## WSiC2 (P6_3mc)
PBE results
lattice constant a: 3.105 Å
lattice constant c: 11.28 Å

## WMo7N8 (Pmm2), Ta substituting for Mo (site 3 of 5), 1 in 14
r2SCAN results
lattice constant a: 2.849 Å
lattice constant b: 11.44 Å
lattice constant c: 4.935 Å
mean distance from the doped site to its 6 nearest neighbours: 2.224 Å
change in volume per atom: 0.458 %

## Si3Ge5 (P-43m)
PBEsol results
lattice constant a: 5.588 Å

## HfTi5N6 (P-1)
PBEsol results
lattice constant a: 3.017 Å
lattice constant b: 5.221 Å
lattice constant c: 7.965 Å

## Hg2STe (R3m), Cu replacing Hg (CuHg) (next to 1 S and 3 Te), 1/14 substitution
PBEsol results
lattice constant a: 4.325 Å
lattice constant c: 21.50 Å
mean distance from the doped site to its 4 nearest neighbours: 2.446 Å
change in volume per atom: -2.979 %

## CaCuP (P6_3/mmc)
r2SCAN results
lattice constant a: 4.013 Å
lattice constant c: 7.903 Å
measured: a = 4.056, c = 7.805 Å (powder XRD)

## GeSi5N8 (Pm), O replacing N (ON) (site 6 of 8), 1/16 substitution
PBEsol results
lattice constant a: 7.691 Å
lattice constant b: 2.951 Å
lattice constant c: 7.742 Å
mean distance from the doped site to its 3 nearest neighbours: 1.810 Å
change in volume per atom: 1.127 %

## CoAg2Al5 (P-3m1), Ga replacing Al (GaAl) (next to 3 Ag and 9 Al), 1/20 substitution
PBE results
lattice constant a: 2.881 Å
lattice constant c: 17.49 Å
mean distance from the doped site to its 12 nearest neighbours: 2.882 Å
change in volume per atom: 0.235 %

## CoNiF4 (Cmmm), Cr replacing Co (CrCo), 1/4 substitution
PBE results
lattice constant a: 6.674 Å
lattice constant b: 6.743 Å
lattice constant c: 3.151 Å
mean distance from the doped site to its 6 nearest neighbours: 1.969 Å
change in volume per atom: 0.852 %

## Ge3Si (P2/m), In replacing Ge (InGe) (next to 3 Ge and 1 Si), 1/24 substitution
r2SCAN results
lattice constant a: 6.588 Å
lattice constant b: 3.948 Å
lattice constant c: 6.875 Å
mean distance from the doped site to its 4 nearest neighbours: 2.565 Å
change in volume per atom: 1.429 %

## LiCl (R-3m), Zn replacing Li (ZnLi), biaxial ε∥ = +1% on (111), doping level 1/16
PBEsol results
lattice constant a: 3.614 Å
lattice constant c: 8.884 Å
mean distance from the doped site to its 6 nearest neighbours: 2.669 Å
change in volume per atom: 1.388 %

## Ge3Si3N8 (Imm2), Ga replacing Si (GaSi) (6-fold site), 1/6 substitution
PBEsol results
lattice constant a: 5.663 Å
lattice constant b: 5.703 Å
lattice constant c: 8.049 Å
mean distance from the doped site to its 6 nearest neighbours: 2.028 Å
change in volume per atom: 1.961 %

## cubic spinel ZnIn2O4
PBEsol results
lattice constant a: 8.917 Å

## Sn2GeSi (P3m1), Bi replacing Sn (BiSn) (next to 4 Sn), dopant: Bi, 25%
r2SCAN results
lattice constant a: 4.245 Å
lattice constant c: 14.94 Å
mean distance from the doped site to its 4 nearest neighbours: 2.963 Å
change in volume per atom: 4.316 %

## Zr2As3P (Pm)
PBE results
lattice constant a: 6.770 Å
lattice constant b: 3.669 Å
lattice constant c: 9.045 Å

## Sn2S3Se (P3m1)
PBE+D3(BJ) results
lattice constant a: 3.708 Å
lattice constant c: 11.78 Å

## Bi2Sb2SeTe5 (R3m)
PBE+D3(BJ) results
lattice constant a: 4.288 Å
lattice constant c: 59.38 Å

## Sn2GeSiO8 (Cmm2)
PBE results
lattice constant a: 6.486 Å
lattice constant b: 6.502 Å
lattice constant c: 6.068 Å

## Sc3Al, (111)-oriented film, slab thickness of about 10 Å
PBEsol results
lattice constant a: 6.184 Å
mean distance to the nearest neighbour: 3.012 Å
height between the outermost atoms: 7.646 Å

## RbLiTa2O6 (Pmm2)
PBEsol results
lattice constant a: 3.990 Å
lattice constant b: 7.964 Å
lattice constant c: 4.016 Å

## InSbTe3, nanosheet
PBEsol results
lattice constant a: 4.238 Å
lattice constant b: 7.313 Å
mean distance to the nearest neighbour: 2.939 Å
height between the outermost atoms: 7.053 Å
mean distance from Te to its 3 nearest neighbours: 2.978 Å

## TaSnSe4 (P-3m1)
PBE+D3(BJ) results
lattice constant a: 3.643 Å
lattice constant c: 12.13 Å

## GaS (R-3m), Zn replacing Ga (ZnGa), biaxial ε∥ = +2.4% on (0001), doping level 1/14
PBE+D3(BJ) results
lattice constant a: 3.703 Å
lattice constant c: 22.34 Å
mean distance from the doped site to its 4 nearest neighbours: 2.385 Å
change in volume per atom: -1.568 %

## HfMoAs2 (Imm2)
PBEsol results
lattice constant a: 3.342 Å
lattice constant b: 3.532 Å
lattice constant c: 11.74 Å
density: 10.17 g/cm³
mean distance to the nearest neighbour: 2.574 Å
shortest distance between two atoms: 2.522 Å